First-principles data

compound  symmetry  system  lab value  functional  remark  cell volume per atom [Å³ per atom]
VNbMoP3  No. 146  -  -  LDA  -  14.1
RbK2ScCl6  No. 148  -  -  PBEsol  -  31.4
Sr4AsBiO  No. 107  -  -  r2SCAN+D3(BJ)-ATM  -  29.5
Mg3Hf2TiIr3Al3  No. 44  (001) plane strained biaxially by +1.5%  -  r²SCAN  -  16.1
Pd2In3  No. 164  (0001) plane strained biaxially by -1.6%  -  HSE06  -  19.7
BaSrHf3O8  No. 8  -  -  r²SCAN  -  15.8
Rh2AgSn  No. 225  -  -  r2SCAN-L  -  16.2
SrAuAl3  I4mm  -  -  SOGGA  -  20.9
stannite Cu2HgSiTe4  -  -  -  PBEsol  -  27.4
Cu2CdGeTe4  No. 121  -  -  MACE-MPA-0+D3(BJ) (machine-learned potential)  -  28.4
ZrPbTe  No. 129  -  -  PET-OMAD-S (machine-learned potential)  -  25.0
Li2MgGeSe3S  No. 1  -  -  HSE06  -  23.5
HfZr2SiC4  No. 156  (11-20) plane strained biaxially by +1.5%  -  LDA  -  14.4
NiAs-type NbS  No. 194  +1% [1-100] uniaxial strain  unstrained NbS (P63/mmc): volume 15.42 Å³/atom (diffraction)  MACE-MPA-0 (machine-learned potential)  -  15.8
Hf2BSe  P63/mmc  -  -  BLYP  -  17.8
RbNaCdF6  P312  -  -  SCAN+rVV10  -  18.3
chalcopyrite MgSiAs2  No. 122  (100) plane strained biaxially by +0.8%  -  r²SCAN  -  23.6
Ca4SeTe3  No. 65  -  -  PET-OMAD-S (machine-learned potential)  -  29.6
CaSrICl3  No. 160  -  -  revTPSS  doubtful: it relaxed to a cell whose proportions differ from the given one's by over 8%  33.7
YWN3  No. 161  -  -  r²SCAN  -  12.2
Hf3WCN3  Amm2  -  -  r²SCAN  -  11.4
Y2Ir2Cu  Immm  -4.5% uniaxial strain along [010]  -  HSE06  -  19.4
L12 PtNi3  Pm-3m  +1.5% biaxial strain in the (001) plane  -  r²SCAN  -  12.0
MgZn5S2Te4  No. 8  -  -  HISS  -  25.9
Ba2CdWO6  No. 87  -  -  r²SCAN  -  14.6
Li2LaPd2  No. 69  -  -  optB88-vdW  -  19.6
BaBi2O6  No. 162  -  -  PET-OMat-S (machine-learned potential)  -  18.3
La3In2  No. 71  -  -  HSE06  -  32.4
BaCa2S3  Immm  -  -  PBEsol  -  26.6
TaGe2  No. 140  -  TaGe2 (P6222): volume 15.79 Å³/atom (diffraction)  TPSS  -  18.0
Ti2AgB2  No. 65  -  -  PET-OMAD-S (machine-learned potential)  -  11.7
Ga2Al4N5P  No. 156  (11-20) plane strained biaxially by +0.75%  -  HSE06  -  12.1